Calculated properties

| compound | symmetry | case | functional | remark | result | lab value |
|---|---|---|---|---|---|---|
| La2FeAlO6 (lanthanum iron aluminum oxide) | R-3 | - | r²SCANh | not the ground state | magnetic moment 0.50 μ_B/atom | - |
| Zn2PBr | - | 2D form, +1.5% uniaxial strain along the shortest lattice vector | PBEsol+D3 | doubtful | CBM depth below vacuum 3.84 eV | - |
| Hf2N | P42/mnm | +0.75% biaxial strain in the (001) plane | PBEsol | - | V/N 15.2 Å^3/atom | - |
| HfWO5 (hafnium tungsten oxide) | Pmm2 | - | PBE | - | hole effective mass m_h* harmonically averaged over directions 2.413 m0 | - |
| La2Lu2N3F3 | Pm | -1% biaxial strain in the (001) plane | HSEsol | - | computed E_g 2.17 eV | - |
| CaBAs | C2/m | (001) plane strained biaxially by -2.4% | r2SCAN | - | DOS near E_F (about ±0.2 eV) 0.628 states/eV per atom; energy relative to the unstrained structure 5.293 meV atom⁻¹; ⟨σ_∥⟩ (tension positive) -1.723 GPa | - |
| CdHgS2 | R3m | - | PBE | - | cell length a 4.217 Å; cell parameter along the c axis 20.61 Å; density ρ 5.920 g cm⁻³; average nearest-neighbour interatomic distance 2.575 Å | - |
| KAuO2 (potassium gold oxide) | Cmcm | +2% uniaxial strain parallel to [001] | PBE | doubtful | hole effective mass m_h* harmonically averaged over directions 2.251 m0; energy relative to the unstrained structure 3.899 meV atom⁻¹ | - |
| GeSn3O4 | P4mm | 3 GPa | PBE+U | doubtful: the gap is so narrow that the bands may be crossed or inverted | computed E_g 0.13 eV | - |
| HfTi3Si4 | P21/m | P21/m order with 30% unlike pairs | r2SCAN | - | density ρ 5.880 g cm⁻³; average nearest-neighbour interatomic distance 2.500 Å; cell length a 6.623 Å; b-axis length 3.668 Å; cell parameter along the c axis 10.10 Å; cell angle beta (conventional cell) 90.49 deg | - |
| CaMg2Br6 (calcium magnesium bromide) | - | 2D form | HSE06 | - | computed direct gap E_g,dir 5.894 eV | - |
| Sn4Ge7Si | P3m1 | sheared by +1.5% between the [0001] and [11-20] axes | r2SCAN | - | energy relative to the unstrained structure 0.582 meV atom⁻¹; shear stress τ 0.478 GPa | - |
| WSn2NbS8 (tungsten tin niobium sulfide) | P3m1 | - | r²SCAN+rVV10 | doubtful | DOS near E_F (about ±0.4 eV) 0.223 states/eV per atom | - |
| intermetallic RuPdAl2 | P4/mmm | using the RuNiAl2 cell parameters | PBEsol | - | N(E_F) 0.194 states/eV per atom; Fermi-surface average of v_F 8.081 10⁵ m/s | - |
| BaSrZr2O6 (barium strontium zirconium oxide) | Amm2 | (001) plane strained biaxially by +1.2% | HSE06@PBE | - | computed E_g 5.03 eV | - |
| GaAlAs2 (gallium aluminum arsenide) | P3m1 | using the GaAlP2 cell parameters | PBEsol | - | computed E_g 1.06 eV | - |
| MgCdS2 (magnesium cadmium sulfide) | R3m | - | RPBE | without LO-TO splitting | highest phonon wavenumber at q = 0 (without LO–TO splitting) 315 cm^-1 | - |
| intermetallic CuRhAl | Pmmm | using the RuRhAl cell parameters | PBEsol | - | average nearest-neighbour interatomic distance 2.502 Å; average distance from the Cu site to its 10 nearest neighbors 2.783 Å | - |
| Cd4SSeTe2 | P3m1 | - | LDA | doubtful: it includes the strain energy of another functional's geometry | ΔE_f -0.43 eV atom⁻¹ | - |
| L10 TiGa | - | +2.4% uniaxial strain parallel to [001] | r2SCAN | - | computed E_g 0.00 eV | - |
| L12 PtNi3 | - | 2 GPa | TPSS | - | magnetic moment 0.62 μ_B/atom | PtNi3 (Cu3Au type, Pm-3m) at ambient pressure: saturation moment per atom = 0.415 μB (0 K, ordered state) |
| Cu2InGaO4 | P-3m1 | - | rev-vdW-DF2+U | - | V/N 12.5 Å^3/atom | - |
| Fe3IrPtNi | P4mm | - | PBEsol | not the ground state | max. atomic spin moment m_s 2.951 μ_B | - |
| cubic perovskite PbSnO3 | - | - | r2SCAN | - | V/N 13.6 Å^3/atom | PbSnO3 (Fd-3m): volume = 15.39 Å³/atom (diffraction) |
| Pb2Zn3P2O2 | I4/mmm | -1.2% uniaxial strain parallel to [100] | PBE+D3(BJ) | - | cell parameter along the c axis 18.10 Å; density ρ 7.929 g cm⁻³; average nearest-neighbour interatomic distance 2.346 Å; smallest first-neighbour distance of lead 2.598 Å; longest Pb–neighbour distance in the first coordination sphere 2.624 Å; ⟨ε_⊥⟩ 0.456 % | - |
| Ca2PbO4 (calcium lead oxide) | Pbam | - | r2SCAN | - | ΔE_f -2.40 eV atom⁻¹ | - |
| CoNi5O8 (cobalt nickel oxide) | F-43m | - | r2SCAN | - | magnetic moment 0.07 μ_B/atom | - |
| orthorhombic CrB | - | -1% uniaxial strain parallel to [010] | PET-OMat-S (machine-learned potential) | - | lowest optical phonon frequency at Γ (imaginary shown as negative) 280.6 cm^-1 | - |
| Pb3STe2 | I4/mmm | -1.2% uniaxial strain parallel to [001] | PBEsol | - | V/N 30.6 Å^3/atom | - |
| W2TeO9 | Cmmm | - | PBE | doubtful | average electron effective mass 0.26 m0 | - |
| Sr2TiSnO6 (strontium titanium tin oxide) | I4/m | +2% uniaxial strain parallel to [001] | HSE06 | - | computed direct gap E_g,dir 4.325 eV | - |
| MoC2 | P63/mmc | on the lattice of MoB2 | PBEsol | - | DOS near E_F (about ±0.4 eV) 0.497 states/eV per atom | - |